Computed values

Formula & Symmetry & System & Method & Volume per atom [A^3/atom] & measured \\
\hline
BiAlZnTe & Cm & - & HSE06 & 30.6 & - \\
LiBSiS4 & I-4 & - & PET-OMAD-S (machine-learned potential) & 18.1 & - \\
Ru3NbSi4 & R3 & - & r2SCAN+SOC & 13.7 & - \\
MnP-type NiSi & - & +1.5% strain applied along the [010] axis & HISS & 11.6 & unstrained NiSi (Pnma): volume 12.15 Å³/atom (diffraction) \\
ZrSc2MgO & P4/mmm & - & HSE06 & 17.9 & - \\
IrCu2 & C2/m & - & MS1 & 12.3 & - \\
Ta2Ru & I4/mmm & - & BLYP & 17.4 & - \\
Pt5Ta & C2/m & +3% equibiaxial strain in (001) & PBEsol & 15.7 & - \\